Computed values

r²SCAN gives Ba2Zn2Sb2O (P63/mmc) a density of 5.950 g/cm3, a mean distance to the closest neighbouring atom of 2.538 Å, a lattice parameter a of 4.600 Å, a lattice parameter c of 20.25 Å and an avg. 1NN shell distance (Ba site) of 3.227 Å. rev-vdW-DF2 gives Ba3Sr5Si16 (Pm) (remark: doubtful: it includes the strain energy of another functional's geometry) a formation energy per atom of -0.29 eV/atom. rev-vdW-DF2 predicts that In4AsN3 (Pm-3m, #221) (remark: doubtful: the cell and its end members may not have kept one structure) has an energy of mixing ΔE_mix (reference states: InN and InAs, both in space group Fm-3m) of 390.2 meV atom⁻¹. r²SCAN+D3(BJ) predicts that the strontium gallium aluminum telluride SrGaAlTe4 (P4/nbm, #125) (remark: doubtful) has a static dielectric constant ε0 of 11.4. r²SCAN+rVV10 gives HgZn4S2Se3 (R3m, #160) a formation energy per atom of -0.75 eV/atom. HSE gives the lanthanum nickel aluminum germanide LaNiAl4Ge2 (R-3m, #166) a volume of 19.5 Å³/atom. r²SCAN predicts that BaCdAl intermetallic (I4/mmm, #139) (on the lattice of BaMgAl) has a lowest optical phonon frequency at Γ (imaginary shown as negative) of 61.15 1/cm. r²SCAN predicts that ordered Si0.5Ge0.125Sn0.375 (P2, #3) (+1.2% uniaxial strain along [001]) has a lowest optical phonon frequency at Γ (imaginary shown as negative) of 60.63 1/cm. r²SCAN predicts that the strontium titanium aluminum oxide Sr3TiAl2O9 (P-3m1, #164) (+1% biaxial strain in the (0001) plane) (remark: without LO-TO splitting) has a highest optical phonon frequency at Γ of 742 1/cm. r²SCAN predicts that GaBP2 (P3m1, #156) (-3% biaxial strain in the (0001) plane) has a volume of 15.0 Å³/atom. GGA-PBEsol gives orthorhombic LaInO3 (-2.25% uniaxial strain along [100]) a lowest optical phonon frequency at Γ (imaginary shown as negative) of 66.12 1/cm, a ⟨ε∞⟩ of 4.936 and a direction-averaged n(0) of 2.222. PET-MAD-S 1.6 (machine-learned potential) predicts that ordered In0.8Ga0.2N (R-3m, #166) (remark: without LO-TO splitting) has a highest optical phonon frequency at Γ of 579 1/cm. PET-MAD-S 1.6+D3(BJ) (machine-learned potential) gives PdPbF6 (R-3) (-2% biaxial strain in the (0001) plane) a lowest optical phonon frequency at Γ (imaginary shown as negative) of 85.69 1/cm. r²SCAN gives Pt3In2Cu intermetallic (P-3m1, #164) a volume of 16.8 Å³/atom. r²SCAN predicts that L21 MnCo2Sn (remark: without LO-TO splitting) has a highest optical phonon frequency at Γ of 249 1/cm. HSE12 predicts that 2H-ScCuO2 has a calculated minimum vertical band gap of 4.207 eV. Experiment gives ScCuO2 (3-layer polytype, R-3m) an optical gap of 3.88 eV (powder, UV-vis absorption spectra). N12 predicts that the silver copper indium telluride AgCuIn2Te4 (I-42m, #121) (+2% biaxial strain in the (001) plane, other dimensions held) has a lowest optical phonon frequency at Γ (imaginary shown as negative) of 42.30 1/cm. GGA-PBEsol gives Ta3Zr3CN2 (P3m1, #156) a volume of 14.6 Å³/atom. r²SCAN gives W3Si2Ge4 (C2, #5) a mean Si–neighbor distance (10 nearest neighbors) of 2.681 Å and a mean Ge–neighbor distance (10 nearest neighbors) of 2.691 Å. GGA-PBEsol gives Na2AuCoO4 (Cm) (+1.5% biaxial strain in the (100) plane, other dimensions held) (remark: doubtful: it relaxed to a cell whose proportions differ from the given one's by over 8%) a maximum phonon frequency at Γ (simulation cell) of 655.2 1/cm, a largest atomic spin magnetic moment of 1.458 Bohr magnetons, an energy relative to the unstrained structure of 1.889 meV atom⁻¹ and an average in-plane normal stress (+ tensile, − compressive) of 1.385 GPa. GGA-PBEsol predicts that the chromium nitride CrN2 (P63/mmc, #194) has a formation energy per atom of -0.55 eV/atom. PET-MAD-S 1.6+D3(BJ) (machine-learned potential) predicts that the magnesium tantalum nitride Mg2TaN3 (Cmc21, #36) has an average lattice thermal conductivity at 300 K of 31.52 W/(m·K) and a directionally averaged lattice thermal conductivity at 300 K without isotope scattering of 32.33 W/(m·K). r²SCAN gives Ag2In2STe3 (C2, #5) (at 1.5 GPa) (remark: without LO-TO splitting) a highest optical phonon frequency at Γ of 297 1/cm. PBEsol+SOC gives PbPo (F-43m, #216) (remark: doubtful: the cell is unstable against strain in DFT) an elastic modulus C11 of 23.47 GPa, an elastic modulus C12 of 23.19 GPa and an elastic modulus C44 of -6.21 GPa. GAM gives SrZrAg2Zn2 (P-3m1) a volume of 23.5 Å³/atom. PBEsol+SOC predicts that CdHg2SeTe2 (I-4m2) has a Hill shear modulus of 13.96 GPa, an aggregate Young's modulus Y (VRH) of 37.94 GPa, an elastic modulus C11 of 69.72 GPa, an elastic modulus C12 of 26.88 GPa, an elastic modulus C13 of 39.22 GPa and an elastic modulus C33 of 54.34 GPa. r²SCAN predicts that TaW3Mo4 (Pmmm) (+0.75% biaxial strain in the (100) plane) has a maximum first-shell W–neighbour separation r_max of 2.767 Å and a strain perpendicular to the (100) plane of -0.476 %. r²SCAN+D3(BJ)-ATM predicts that ordered Ta0.75Nb0.25W (Cmmm, #65) has a mean density of states in a window of roughly ±0.2 eV centred on EF of 0.755 states/eV per atom. GGA-PBEsol gives InGaS2Se (Cm, #8) (+2.25% biaxial strain in the (001) plane, other dimensions held) a calculated E_gap of 0.29 eV. GGA-PBEsol predicts that the scandium gallium aluminum nitride Sc2GaAl2N5 (I-4m2, #119) (on the lattice of In2GaAl2N5) has a lowest optical phonon frequency at Γ (imaginary shown as negative) of 100.3 1/cm, a ⟨ε∞⟩ of 6.043, a direction-averaged n(0) of 2.458 and an extraordinary minus ordinary refractive index of 0.033. vdW-DF-C09 gives Y2SiC2N6 (C2/m, #12) an effective mass of electrons of 1.06 mₑ. GGA-PBEsol predicts that MgCd3Zn3Se7 (R3m) has a calculated E_gap of 0.78 eV.